First-principles data

| crystal | symmetry | system | method | remark | net moment [μB per atom] | observed |
|---|---|---|---|---|---|---|
| Pb2FeBiO6 | Fm-3m | - | MS1 | - | 0.30 | - |
| FeNiSe2 | Pnnm | - | vdW-DF2 | - | 0.49 | - |
| La3MnAlS7 (lanthanum manganese aluminum sulfide) | No. 173 | antiferromagnetic order between adjacent (0001) planes | DFT (PBEsol) | - | 0.00 | - |
| Cs2LiVI6 | P-3m1 | +3% uniaxial strain along [0001] | vdW-DF2 | - | 0.20 | - |
| C18H19F2FeN6O3S2 | No. 9 | - | r2SCAN+rVV10 | doubtful: the run may have ended in a false, metastable or unconverged electronic or spin state | 0.10 | - |
| NiTiO3 (nickel titanium oxide) | No. 155 | - | hybrid DFT (HSE06) | not the ground state | 0.40 | NiTiO3 (R-3): saturation moment per atom 0.446 μB (in a saturating field, 1.5 K, pulsed-field magnetisation) |
| Mn2Fe2Pt3 intermetallic | No. 8 | same cell size and shape as Mn2Fe2Co3 | DFT (PBEsol) | doubtful: a control may not isolate what it is meant to, or may not be quite as described | 0.10 | - |
| PtCo4Pd intermetallic | No. 156 | - | DFT (PBEsol) | - | 1.24 | - |
| Tl4MnSnF12 | R-3m | at 6 GPa | vdW-DF-cx | - | 0.17 | - |
| K2MoF6 (potassium molybdenum fluoride) | No. 164 | - | hybrid DFT (HSE06) | - | 0.22 | - |
| VInSbF6 | No. 143 | 120° magnetic spiral | DFT (PBEsol) | - | 0.00 | - |
| Fe2Rh3Pt2 | C2/m | - | DFT (r2SCAN) | not the ground state | 1.30 | - |
| ZrRuFeSn intermetallic | No. 216 | same cell size and shape as ZrRuFeGe | hybrid DFT (HSE06) | - | 0.00 | - |
| monoclinic FeNbO4 | P2/c | -1% biaxial strain in the (001) plane | mBJ | - | 0.83 | - |
| Mn3Fe2Pt intermetallic | No. 156 | - | DFT (r2SCAN) | not the ground state | 2.95 | - |
| Ni3In intermetallic | No. 194 | - | HSEsol | - | 0.37 | - |